Simulation summary

MgGa2S4 (space group I-4); DFT-HSE06; calculated band gap Eg: 3.97 eV
Mn6PtGa (space group P-6m2); DFT-r2SCAN; mass density: 8.39 g/cm3; energy of cohesion: 3.79 eV atom⁻¹; density of states at the Fermi level: 0.44 per eV per atom
Be₂B₂O₅ (space group Ima2, orthorhombic); DFT-r2SCAN; mass density: 2.66 g/cm3; energy of cohesion: 6.42 eV atom⁻¹
LiB₃ (lithium boride) (space group P4/mbm, tetragonal); DFT-PBE; atomic volume: 9.3 A^3/atom
TiV2Co3B3 (space group Amm2); DFT-r2SCAN; enthalpy of formation: -0.61 eV atom⁻¹
CuCd2InSe4 (space group I-4); r²SCAN+rVV10; atomic volume: 26.2 A^3/atom
Ir-Fe-Al compound Ir₂FeAl (space group P4/mmm, tetragonal); DFT-r2SCAN; mass density: 14.36 g/cm3; formation energy ΔEcp relative to the most competing phases: 15 meV/atom; energy of cohesion: 6.23 eV atom⁻¹; density of states at the Fermi level: 0.27 per eV per atom
Ni₂MnGe (nickel manganese germanide) (space group Pmma, orthorhombic); DFT-r2SCAN; B0: 170 GPa
KY₂CuS₄ (potassium yttrium copper sulfide) (space group Cmcm, orthorhombic); r²SCAN+rVV10; rigidity modulus: 36 GPa; E: 90 GPa
TaRuP (tantalum ruthenium phosphide) (space group P6̄2m, hexagonal); DFT-r2SCAN; enthalpy of formation: -0.75 eV atom⁻¹
NbMnH₇ (niobium manganese hydride) (space group C2/c, monoclinic); DFT-r2SCAN; mass density: 3.13 g/cm3; formation energy ΔEcp relative to the most competing phases: 112 meV/atom; energy of cohesion: 2.88 eV atom⁻¹
Cs₂RhCl₆ (cesium rhodium chloride) (space group I4/mmm, tetragonal); r²SCAN+rVV10; magnetic moment per atom: 0.11 μB/atom
Y₃CHSe₂ (space group P6₃/mmc, hexagonal); DFT-r2SCAN; atomic volume: 18.7 A^3/atom
Mn2TiO6 (space group P42/mnm); r²SCAN+U; mass density: 4.85 g/cm3; formation energy ΔEcp relative to the most competing phases: 15 meV/atom
CaBe₂B₂O₆ (space group P1, triclinic); a learned potential, on a structure that the potential relaxed and DFT didn't; MLIP-relaxed volume (no DFT relaxation): 8.39 A^3/atom; energy of formation ΔEf from a machine-learned interatomic potential at the geometry optimized with that potential rather than DFT: -3.008 eV atom⁻¹; ML-potential decomposition energy (negative if stable, structure relaxed by the potential and not by DFT): 90 meV/atom
Mg-Pb-Bi compound Mg₅PbBi₂ (space group R3̄m, rhombohedral); PET-OMAD; thermal pressure coefficient at 300 K from a machine-learning potential: 2.05 MPa/K
germanium nitride (space group C2/m, monoclinic); DFT-r2SCAN; mass density: 6.15 g/cm3; formation energy ΔEcp relative to the most competing phases: 192 meV/atom; energy of cohesion: 4.37 eV atom⁻¹; vs experiment: Ge3N4 (rhombohedral, R-3): density 5.25 g/cm³ (pycnometry)
CsS (cesium sulfide) (space group P6̄2m, hexagonal); DFT-r2SCAN; magnetic moment per atom: 0.00 μB/atom
K₃SeF (space group Pm3̄m, cubic); DFT-r2SCAN; mass density: 2.71 g/cm3; formation energy ΔEcp relative to the most competing phases: -1 meV/atom; energy of cohesion: 3.14 eV atom⁻¹
scandium thiophosphate (space group P1̄, triclinic); DFT-HSE06; calculated band gap Eg: 2.73 eV
Li₁₃Cu₂N₅ (lithium copper nitride) (space group P6/mmm, hexagonal); DFT-r2SCAN; magnetic moment per atom: 0.00 μB/atom
UHTe (space group P4/nmm); DFT-r2SCAN; magnetic moment per atom: 1.00 μB/atom
bismuth triborate (space group C2, monoclinic); DFT-r2SCAN; electronic contribution to the dielectric constant from r2SCAN: 3.45; vs experiment: electronic permittivity 2.9 (monoclinic, single crystal, along b, 300 K, polarized IR reflectivity)
Na₂Zn₃Te₄ (sodium zinc telluride) (space group Ibam, orthorhombic); r²SCAN+rVV10; mass density: 4.86 g/cm3; formation energy ΔEcp relative to the most competing phases: 89 meV/atom; energy of cohesion: 2.56 eV atom⁻¹